* Ni6PtFe (space group Pmm2), under biaxial strain of -1% in the (010) plane: PBEsol net magnetization 0.86 μB/atom
* ordered Sr0.5Ca0.5ZrO3 (space group P4/mmm): PBE formation energy -3.19 eV per atom
* δ′-dititanium nitride: PBEsol atomic volume 12.3 Å³/atom; vs experiment: volume = 12.58 Å³/atom (diffraction)
* Zr2PbSrO6 (space group Pmm2): MACE-MPA-0 (machine-learned potential) incompressibility 127 GPa
* zinc-blende boron phosphide (space group F-43m), under biaxial strain of +2.4% in the (001) plane: PET-MAD-S 1.6 (machine-learned potential) atomic volume 12.1 Å³/atom; vs experiment: unstrained BP (F-43m): volume = 11.77 Å³/atom (diffraction)
* ordered CdSnS1.5Te0.5 (space group P3m1): PBEsol atomic volume 28.8 Å³/atom
* AlLa2As3 (space group P-6m2), at 2 GPa: revPBE calculated Eg 0.00 eV
* 1T-platinum diselenide (space group P-3m1), -1.2% uniaxial deformation along [1-100]: r²SCAN+D3(BJ)-ATM (remark: doubtful: it relaxed to a cell whose proportions differ from the given one's by over 8%) atomic volume 21.6 Å³/atom; vs experiment: unstrained PtSe2 (P-3m1): volume = 20.18 Å³/atom (diffraction)